Computed values

Crystal & Symmetry & Case & Theory & Remark & Calculated band gap [eV] & expt. \\
\hline
(100) PtTiSiGe surface & Pmn2$_1$, No. 31 & 5.5 Å film & r²SCAN & - & 0.00 & - \\
BiSbI6 & R3 & - & HSE06@PBE & - & 2.71 & - \\
ordered W$_{0.5}$Mo$_{0.5}$S$_2$ & Pmma, No. 51 & 2D slab, 1 layer & PBE+D3(BJ) & - & 1.78 & W0.5Mo0.5S2 (alloy, P63/mmc): optical gap 1.87 eV (1 layer, reflectance contrast at room temperature) \\
(11$\bar{2}$0) ordered CdSe$_{0.5}$Te$_{0.5}$ surface & P3m1, No. 156 & 6.8 Å film & WC & - & 1.68 & - \\
SrCaPCl & P4/mmm & (110) surface, 6.1 Å film & PBE & - & 1.21 & - \\
Si2ZrTiO8 & Pmm2 & - & HSE06 & - & 5.11 & - \\
hafnium platinum silicide (HfPtSi$_2$) & Pmn2$_1$, No. 31 & (010) slab, 17.1 Å film & PBEsol & - & 0.00 & - \\
rhenium silver chloride (ReAg$_2$Cl$_6$) & R$\bar{3}$, No. 148 & 2D slab, 1 layer & vdW-DF-C09 & - & 0.61 & - \\
titanium cobalt indium nitride (Ti$_5$CoIn$_2$N$_2$) & I4/mmm, No. 139 & - & PBEsol & not the ground state & 0.00 & - \\
NiPtGeSi & Pmn2$_1$, No. 31 & - & WC & - & 0.00 & - \\
galena (PbS) & - & - & SCAN & - & 0.71 & band gap 0.41 eV (powder, diffuse reflectance) \\
(100) ordered Cd$_{0.2}$Zn$_{0.8}$Te surface & I$\bar{4}$m2, No. 119 & 4.4 Å film & PBE & - & 2.09 & - \\
scandium gallium nitride (Sc$_2$GaN$_3$) & P$\bar{3}$m1, No. 164 & (10$\bar{1}$0) slab, 8.2 Å film & PBE & - & 0.80 & - \\
InAs & Pa-3 & (001) surface, 11.3 Å film & HSE03 & - & 0.72 & bulk InAs (zincblende, F-43m): band gap 0.35 eV (300 K) \\
ordered Si$_{0.5}$Ge$_{2.5}$N$_4$ & Pm, No. 6 & - & r²SCAN & - & 3.08 & - \\
potassium carbide (KC) & Immm, No. 71 & (100) slab, 9.3 Å film & PBEsol & - & 2.96 & - \\
(11$\bar{2}$0) ordered Ga$_{0.5}$Al$_{0.5}$As surface & P3m1, No. 156 & 4.0 Å film & PBE+D4 & - & 1.90 & - \\
(11$\bar{2}$0) ordered Mg$_{0.5}$Zn$_{0.5}$S$_{0.5}$Se$_{0.5}$ surface & P3m1, No. 156 & 6.0 Å film & HSE06@PBE & - & 3.68 & - \\
zirconium titanium nitride (ZrTi$_2$N$_3$) & P$\bar{3}$m1, No. 164 & - & r²SCAN+rVV10 & - & 0.00 & - \\
ordered Hf$_{0.5}$Ti$_{0.5}$O$_2$ & I4$_1$/a, No. 88 & - & r²SCAN0 & - & 6.03 & Hf0.5Ti0.5O2 (orthorhombic, Pbcn): optical gap 3.42 eV (film, annealed, indirect allowed transition, XPS Hf:Ti 0.38:0.62, optical absorption) \\
BiSbSe$_3$ & - & 2D slab & LAK & - & 1.07 & - \\
magnesium cadmium zinc oxide (MgCdZnO$_3$) & P3m1, No. 156 & - & HSE06@PBE & - & 2.51 & - \\
InGaSSe & P3m1 & sheet, 1 layer & PBE+D3(BJ) & - & 1.36 & - \\
(11$\bar{2}$0) ordered Ge$_{0.25}$Si$_{0.75}$ surface & R3m, No. 160 & 5.9 Å film, hydrogen-capped & HSE06@PBE & - & 2.15 & - \\